| compound | space group | system | theory | remark | result | lab value |
|---|---|---|---|---|---|---|
| tetragonal Pb<sub>2</sub>CsBr<sub>5</sub> | - | Ba<sub>Cs</sub>, substitution level 1/4 | GGA-PBE | - | net spin magnetization integrated over the cell 1 μ_B; maximum local spin moment 0.059 μ_B | - |
| ZnAl | R-3m | (11-20) surface, 4.3 Å film | WC | - | calculated band gap E<sub>g</sub> 0.00 eV | - |
| VMoS<sub>4</sub> | P-6m2, #187 | Cl<sub>S</sub> (next to 3 Mo), substitution level 1/16 | vdW-DF2 | doubtful: it includes the strain energy of another functional's geometry | substitutional energy 0.87 eV | - |
| In<sub>2</sub>Sc<sub>3</sub>N<sub>5</sub> | C2/m, #12 | V<sub>In</sub><sup>0</sup>, 30-atom host supercell, chemical potentials taken from the elemental phases | GGA-PBEsol | - | ΔE<sub>f</sub> 4.70 eV | - |
| Sn<sub>2</sub>TaS<sub>3</sub>Se<sub>3</sub> | - | As<sub>S</sub> (site 1 of 3) in a sheet, substitution level 1/9 | GGA-PBE | doubtful | E<sub>vac</sub> − E<sub>F</sub> 5.45 eV | - |
| MnFe<sub>2</sub> | I4/mmm, #139 | (0 0 1) slab, film thickness 10.6 Å | MACE-MPA-0 (machine-learned potential) | - | γ<sub>surf</sub> 2.76 J/m^2 | - |
| Al<sub>2</sub>Ga<sub>4</sub>InSb<sub>7</sub> | Cm, #8 | In<sub>Ga</sub><sup>0</sup> (site 4 of 4), supercell size: 42 atoms | WC | - | calculated HOMO-LUMO energy gap ΔE<sub>HL</sub> 0.000 eV | - |
| manganese(II) sulfide | I-4m2, #119 | N<sub>i</sub><sup>0</sup>, supercell size: 32 atoms | GGA-PBE | - | net spin magnetization integrated over the cell 1 μ_B; maximum local spin moment 3.847 μ_B | - |
| Sn<sub>2</sub>GeSiO<sub>8</sub> | I-4, #82 | - | GGA-PBEsol | - | lattice parameter a 4.757 Å; lattice parameter c 10.70 Å | - |
| Al<sub>3</sub>In<sub>2</sub>N<sub>5</sub> | R-3m, #166 | - | GGA-PBE | - | calculated widest band gap in the vicinity of the Fermi level 2.096 eV; calculated HOMO-LUMO energy gap ΔE<sub>HL</sub> 2.096 eV | - |
| Nb<sub>4</sub>TaN<sub>5</sub> | P-6m2, #187 | C<sub>N</sub> (site 1 of 3), substitution level 1/20 | GGA-PBE | - | density of electronic states g(E) within roughly 0.4 eV on either side of the Fermi level 0.166 states/eV per atom | - |
| Cd2Zn2Te3Se | Fmm2 | - | GGA-PBE | - | m<sub>e</sub>* 0.06 m_e | - |
| AgMg | R-3m, #166 | - | PET-OMat-S (machine-learned potential) | - | cell volume per atom 19.1 A^3/atom | AgMg (Pm-3m): volume = 18.00 Å³/atom (diffraction) |
| C54 titanium digermanide | Fddd, #70 | (0 1 0) slab, film thickness 6.4 Å | optB88-vdW | - | calculated band gap E<sub>g</sub> 0.00 eV | bulk TiGe2 (Fddd): band gap = 0 eV (metallic, no gap) |
| TiGeSi | - | (001) thin film, ~9 Å thick, indexed on the ordered crystal's axes, outermost Ge replaced by C | GGA-PBEsol | - | E<sub>vac</sub> − E<sub>F</sub> 4.21 eV | - |
| In4AlGaP3As3 | Cm, #8 | - | PET-OMat-S+D3(BJ) (machine-learned potential) | - | incompressibility 63 GPa | - |
| SnSi<sub>3</sub>C<sub>4</sub> | P3m1, #156 | Bi<sub>Sn</sub>, substitution level 1/4 | HSE06 | doubtful | net spin magnetization integrated over the cell 0.500 μ_B; maximum local spin moment 0.136 μ_B | - |
| AuHf<sub>2</sub> | I4/mmm, #139 | (1 1 0) slab, film thickness 11.3 Å | r²SCAN | - | γ<sub>surf</sub> 2.10 J/m^2 | - |
| In<sub>2</sub>AuSb<sub>2</sub> | P2/c, #13 | - | PET-OMAD-S (machine-learned potential) | - | cell volume per atom 24.6 A^3/atom | - |
| LaSi2NbO8 | I-4m2 | Ga substituting for Si (site 2 of 2), 1 in 8 | r²SCAN | - | calculated HOMO-LUMO energy gap ΔE<sub>HL</sub> 0.000 eV | - |
| ZnHgO<sub>2</sub> | P3m1, #156 | N<sub>O</sub> (4-fold site), substitution level 1/18 | GGA-PBEsol | - | lattice parameter a 3.320 Å; lattice parameter c 5.919 Å; average bond length at the dopant site (4 nearest neighbors) 1.999 Å; relative change in mean atomic volume -0.299 % | - |
| AgP2BiSe6 | R-3 | sheet, 3 layers | PBE+D3(BJ) | doubtful | VBM depth below vacuum 5.56 eV | - |
| SnNb<sub>3</sub>Se<sub>6</sub>S<sub>2</sub> | - | isolated sheet | WC | - | E<sub>vac</sub> − E<sub>F</sub> 5.20 eV | - |
| PbF2 | Fm-3m | (111) surface, 6.9 Å film | LDA | - | VBM depth below vacuum 7.03 eV | - |
| BaSr2Ti3O9 | P-3m1 | Ni substituting for Ti (site 1 of 2), 16.7% Ni | GGA-PBE | - | lattice parameter a 5.591 Å; lattice parameter c 6.827 Å; average bond length at the dopant site (6 nearest neighbors) 1.933 Å; relative change in mean atomic volume -1.763 % | - |
| Al2NP | P3m1 | (11-20) surface, 6.9 Å film | LDA | - | E<sub>vac</sub> − E<sub>CBM</sub> 3.94 eV | - |
| hafnium germanate | P2<sub>1</sub>/m, #11 | - | SCAN | doubtful: it includes the strain energy of another functional's geometry | formation energy per atom -2.76 eV atom⁻¹ | - |
| marcasite-type ruthenium diphosphide | - | V<sub>Ru</sub><sup>0</sup>, supercell size: 24 atoms | PBEsol0 | - | calculated HOMO-LUMO energy gap ΔE<sub>HL</sub> 0.000 eV | - |
| B2 rubidium bromide | - | (1 1 0) slab, film thickness 17.3 Å | PET-OMat-S+D3(BJ) (machine-learned potential) | - | γ<sub>surf</sub> 0.26 J/m^2 | - |
| gallium(III) phosphide | R-3m, #166 | In<sub>Ga</sub>, substitution level 1/26 | MACE-MPA-0+D3(BJ) (machine-learned potential) | - | substitutional energy 0.69 eV | - |
| rock-salt ScN | Fm-3m | (110) surface, 11.2 Å film | GGA-PBE | - | E<sub>vac</sub> − E<sub>F</sub> 3.18 eV | - |
| AgCrS2 | R3m | (11-20) surface, 5.2 Å film | vdW-DF-cx | - | net magnetization 0.75 μB per atom | - |